[r²SCAN] SrNi4Sn2 (I4/mcm, tetragonal): volume = 16.9 Å³/atom
[r2SCAN+rVV10] K2SnTe3 (Cmce, orthorhombic): volume = 35.8 Å³/atom; vs experiment: volume 36.01 Å³/atom (170 K, diffraction)
[r2SCAN+rVV10] Ag5Cd3 (C2/m, monoclinic): volume = 17.9 Å³/atom
[r2SCAN+rVV10] Zn3O(SO4)2 (C2/c): volume = 11.9 Å³/atom; vs experiment: Zn3O(SO4)2 (P21/m): volume 12.29 Å³/atom (diffraction)
[r2SCAN+U+rVV10] Sc2V2O7 (C2/m, monoclinic): volume = 12.7 Å³/atom
[r²SCAN] Ba3IrN3 (P63/m): volume = 22.8 Å³/atom
[HSE06] CsCuTe3 (C2/c, monoclinic): volume = 38.1 Å³/atom
[r²SCAN] Y16Bi15MnO48 (P1, triclinic): volume = 15.6 Å³/atom
[r2SCAN+rVV10] MoP (P-6m2): volume = 14.3 Å³/atom; vs experiment: volume 14.35 Å³/atom (diffraction)
[r²SCAN] MnNi4Ga3 (P4/mmm, tetragonal): volume = 12.0 Å³/atom
[r²SCAN] Heusler Co2TiAl (Fm-3m, cubic): volume = 12.3 Å³/atom
[r²SCAN] CoRh18Zn10B8 (P4/mbm, tetragonal): volume = 12.1 Å³/atom